Calculated properties

Compound  Space group  Functional  Remark  Result  lab value
Li₃GdBr₆  C2, no. 5  r2SCAN+rVV10  the magnetic order is undecided  net magnetization 0.70 μ_B/atom  -
Au3Zn  I4/mcm  r2SCAN  -  volumetric mass density 16.30 g/cc; energy above the lowest-energy combination of other phases 21 meV atom⁻¹; cohesive energy per atom 3.06 eV per atom; electronic DOS g(EF) 0.28 per eV per atom  -
SrAu₂In₂  Pnma, no. 62  r2SCAN  -  cell volume per atom 24.8 Å^3/atom  volume = 24.10 Å³/atom (273 K, diffraction)
CdAu₂F₈  P422, no. 89  r2SCAN  -  cell volume per atom 15.3 Å^3/atom  CdAu2F8 (P4/mcc): volume = 15.55 Å³/atom (diffraction)